| formula | symmetry | case | expt. | theory | remark | highest Γ-point phonon frequency [cm-1] |
|---|---|---|---|---|---|---|
| orthorhombic bismuth antimonate | #36 | - | BiSbO4 (C2/c): highest zone-centre phonon 783 cm⁻¹ (powder, Raman) | MACE-MPA-0+D3(BJ) (machine-learned potential) | without LO-TO splitting | 782 |
| cubic intermetallic TaNi$_{3}$ | #221 | - | - | EAM (force field) | without LO-TO splitting | 295 |
| cubic ordered CsSr$_{0.5}$Ca$_{0.5}$H$_{3}$ | #225 | - | - | HSE06 | without LO-TO splitting | 1243 |
| trigonal intermetallic SrScZn$_{2}$Ga$_{2}$ | #164 | lattice fixed to that of SrYZn$_{2}$Ga$_{2}$ | - | PET-OMat-S (machine-learned potential) | without LO-TO splitting | 186 |
| Ag$_{2}$BeSe$_{4}$Sn | #82 | - | - | PBEsol | without LO-TO splitting | 472 |
| MnP-type NiSi | Pnma | +2% uniaxial strain along [100], other dimensions held | NiSi (Pnma): highest zone-centre phonon 398 cm⁻¹ (film, Raman scattering at room temperature) | HSE06 | without LO-TO splitting | 412 |
| tetragonal intermetallic Mg$_{2}$GaSn | #139 | - | - | PET-MAD-S 1.6 (machine-learned potential) | without LO-TO splitting | 237 |
| tetragonal intermetallic TaPd$_{2}$Ni | #123 | -3.6% isotropic strain within the (001) plane | - | r2SCAN | without LO-TO splitting | 262 |